First-principles data

tetragonal indium monotelluride (I4/mcm); DFT (PBE); density 5.99 g/cc; E_hull (compound itself excluded from the hull) 54 meV/atom; atomization energy per atom 2.66 eV atom⁻¹; density of states at the Fermi energy 0.034 per eV per atom; vs expt.: density 6.29 g/cm³ (tetragonal)
Mn₃Na₂S₄ (C222); r2SCAN meta-GGA; net magnetic moment μ 0.00 Bohr magnetons per atom
LiMn₂NSn (P4/mmm); r2SCAN meta-GGA; net magnetic moment μ 0.00 Bohr magnetons per atom
MgVO4H2 (P21/c); HSE06 hybrid DFT; computed min. direct gap 2.84 eV
InK₂NaP₂ (Ibam); HSE06 hybrid DFT; computed min. direct gap 1.90 eV
LiNi₂O₆Rh (Cm); r2SCAN meta-GGA; density 5.88 g/cc; atomization energy per atom 4.48 eV atom⁻¹; density of states at the Fermi energy 0.229 per eV per atom
rock-salt indium nitride, compare: structure; DFT-LDA; volume in the local-density approximation 12.21 Å^3/atom; LDA formation energy 0.011 eV atom⁻¹; vs expt.: InN (P63mc): volume 15.39 Å³/atom (diffraction), formation enthalpy -4.8 kcal/mol (298 K)
CdP₃RbTl₂ (P4₂/mmc); r2SCAN meta-GGA; ΔHf -0.11 eV atom⁻¹
AcOCl (actinium oxychloride) (P4/nmm); r²SCAN+rVV10; effective mass of electrons 0.52 m0
Co3TaO6 (P1); r²SCAN+U; density 7.13 g/cc
TcN (P42/mmc); DFT (PBE); ΔHf 0.36 eV atom⁻¹
Rb2CuSb (Cmcm); HSE06 hybrid DFT; computed min. direct gap 1.91 eV; computed band gap including spin-orbit coupling 1.86 eV
As₃Cs₃Na₂Zr (C2/m); DFT (PBE); net magnetic moment μ 0.00 Bohr magnetons per atom
Br₃Cl₃Mn₂ (R3); r²SCAN+rVV10; net magnetic moment μ 1.00 Bohr magnetons per atom
AlCu₃Ti₂ (P6₃/mmc); r2SCAN meta-GGA; computed band gap Eg 0.00 eV
LaPtGe (I41md); r2SCAN meta-GGA; net magnetic moment μ 0.00 Bohr magnetons per atom